First-principles data

According to HSE12, La2Zr2O7 pyrochlore (at 6 GPa) has a volume of 13.7 Å³ per atom. Measurements on La2Zr2O7 (Fd-3m) at ambient pressure find a volume of 14.35 Å³/atom (diffraction).